Simulation summary

Rb4MoS4 [P-43m] | GGA-PBE | E_form: -0.9 eV per atom
CoNiAl2 [P4/mmm], (110) slab, 4.0 Å film | GGA-PBEsol | surface energy: 2.2 J/m²
ScGeBiTe4 [R3m] | DFT-LDA | E_form: -0.5 eV per atom
Sn3S5Se [R3] | PBEsol+D3(BJ) | electron band mass: 0.34 m_0
GaAlPSb [P3m1], (11-20) surface, 8.3 Å film | HSE06 hybrid DFT | calculated minimum direct band gap: 1.869 eV
HfTiCO [R3m], Ti_Hf[0] defect, 28-atom cell | GGA-PBE | DOS near EF (about ±0.4 eV): 0.381 states/eV per atom
Sn2SiGeSe6S2, sheet | GGA-PBE | avg. NN distance rNN: 2.513 angstrom | thickness between the outermost atoms: 3.116 angstrom | lattice constant a: 7.360 angstrom | b: 12.78 angstrom | mean separation ⟨d⟩ between selenium and its 3 closest neighbors: 2.626 angstrom | mean separation ⟨d⟩ between sulfur and its 3 closest neighbors: 2.550 angstrom
CoNiSi4 [R-3m], (11-20) surface, 3.8 Å film | GGA-PBE | work function: 4.7 eV
CoAs2 [P21/c] | PET-OMat-S (machine-learned potential) | volume: 16 Å3/atom [lab value: volume 15.42 Å³/atom (diffraction)]
SnPbSSe, sheet | HSE06 hybrid DFT (remark: doubtful) | ionization energy: 4.3 eV
In2TeSe [R3m], sheet, 1 layer | PET-OMat-S+D3(BJ) (machine-learned potential) | cleaving energy: 0.3 J/m²
GaInPSb [R3m], (11-20) slab, 4.2 Å film | GGA-PBEsol | calculated minimum direct band gap: 1.586 eV
InGaO3 [R-3], (0001) slab, 4.7 Å film | vdW-DF-C09 (remark: doubtful: it includes the strain energy of another functional's geometry) | surface energy: 1.5 J/m²
TaSe2, sheet | GGA-PBE | lattice constant a: 3.470 angstrom | thickness between the outermost atoms: 3.360 angstrom
HfTiSe4 [P-3m1], Bi_Se defect (next to 3 Ti), 1 in 16 | r2SCAN+rVV10 (remark: doubtful: it includes the strain energy of another functional's geometry) | substitution energy E_sub: 2.2 eV
L10 FePd [P4/mmm], (110) surface, 9.4 Å film | BLYP | DOS near EF (about ±0.2 eV): 0.887 states/eV per atom | DOS spin polarization near EF: -61.59 % | maximum site-projected spin moment: 3.177 μB
zinc blende ZnS, Sb_S defect, 1 in 16 | GGA-PBEsol | substitution energy E_sub: 3.3 eV
Au4Ag [R-3m] | MACE-MPA-0 (machine-learned potential) | lowest optical-branch frequency at the BZ center (negative for an imaginary mode): 28.32 cm^-1
fcc Al | GGA-PBE | volume: 17 Å3/atom [lab value: volume 16.60 Å³/atom (diffraction)]
MoReS2Se2 [Cm], sheet, 2 layers | PBE+D3(BJ) | work function: 4.2 eV
Ta2WMo3 [Amm2], (010) surface, 6.9 Å film | r2SCAN meta-GGA | work function: 4.8 eV
HfTiTa2Si8 [Pm] | GGA-PBEsol | DOS near EF (about ±0.4 eV): 0.411 states/eV per atom
zinc-blende CdSe [F-43m] | HSE06@PBE | calculated width of the largest electronic gap close to EF: 1.391 eV | calculated HOMO-LUMO gap: 1.391 eV [lab value: band gap 1.7 eV (zincblende, 300 K)]
Nb2Cr2CN [P4mm], (110) surface, 6.4 Å film | GGA-PBE (remark: doubtful: it includes the strain energy of another functional's geometry) | surface energy: 1.9 J/m²
GaAl2N3 [P3m1], V_Al[0] defect (site 1 of 2), 24-atom cell, from the pure elements | PBE+D3(BJ) (remark: doubtful: it includes the strain energy of another functional's geometry) | E_form: 9.4 eV
TiSSe [P63mc], sheet, 2 layers | DFT-LDA (remark: doubtful) | EA: 6.1 eV
Ge3N4, (0001) film, about 8 Å thick, with As for the outermost N | HSE06@PBE | calculated Eg: 2.0 eV
WMoS3Te [P3m1], As_Te defect (next to 3 Mo), 16.7% As | LAK (remark: doubtful: the k-mesh, or the interpolation on it, may be too coarse) | total spin moment per cell: 0.375 μB | maximum site-projected spin moment: 0.089 μB
monoclinic ZrO2 [P21/c], (001) surface, 7.8 Å film | revPBE (remark: doubtful: it includes the strain energy of another functional's geometry) | surface energy: 0.9 J/m² [lab value: ZrO2 (monoclinic, P21/c): mean surface energy 2.9 J/m² (surface enthalpy, hydrated surface, averaged over facets, calorimetry on nanoparticles)]
Mo2SSe2Te [P3m1], neutral S-on-Te antisite, 24-atom cell | HSE06@PBE | calculated width of the largest electronic gap close to EF: 1.031 eV | calculated HOMO-LUMO gap: 1.031 eV
Na2AgCuI4 [P-42m] | GGA-PBE | electron band mass: 0.26 m_0
HfZr2Si3N8 [P1] | GGA-PBEsol | bulk modulus: 159 GPa